DFT results

Calculations on cubic BaF2 [Fm-3m, #225] with GLLB-SC yield a calculated smallest direct gap of 12.75 eV. Experiment gives it a smallest direct gap of 11.0 eV (far-UV reflectance). Calculations on P-WCu2S4 (ε_biax = -1.5% in the (001) plane) with LDA (VWN) yield a calculated smallest direct gap of 1.600 eV. With HSE06@PBE, we obtain for SnGeSi4O12 [C2] (-2% biaxial strain in the (001) plane) a calculated smallest direct gap of 5.570 eV. With DFT (PBEsol), we obtain for LiHgO [C2/c] (at 2.5 GPa) a calculated smallest direct gap of 1.460 eV.